Calculated properties

DFT-r2SCAN predicts that CaCdGe (P-62m) (remark: doubtful) has a D(E) averaged from about 0.2 eV below to about 0.2 eV above E$_{F}$ of 0.059 states/eV per atom. DFT-PBEsol predicts that B2 GaRu (remark: doubtful: it includes the strain energy of another functional's geometry) has a formation energy of -0.27 eV per atom. In the lab, GaRu (Pm-3m) shows a formation enthalpy of -70.8 kJ/mol (powder, high-temperature direct synthesis calorimetry). rev-vdW-DF2 predicts that Sn$_{4}$C$_{3}$Ge (No. 186) has a cell volume per atom of 19.0 Å³ per atom. rigid-ion Morse (force field) predicts that Al$_{4}$ZnMgO$_{8}$ (No. 8) (remark: without LO-TO splitting) has a highest-frequency Γ mode without LO–TO splitting of 865 cm⁻¹. DFT-PBEsol predicts that AlGaN$_{2}$ (No. 156) (biaxial ε$_{∥}$ = +0.8%, (0001) plane) has a cell volume per atom of 11.0 Å³ per atom. DFT (LDA) gives ZnHgCdS$_{3}$ (No. 44) a cell volume per atom of 22.4 Å³ per atom. rev-vdW-DF2 gives GeSi$_{4}$C$_{4}$Sn (No. 156) (4 GPa) a cell volume per atom of 12.9 Å³ per atom. PET-OMat-S (machine-learned potential) gives TiHfSi$_{3}$Ge (No. 8) a bulk modulus B of 122 GPa.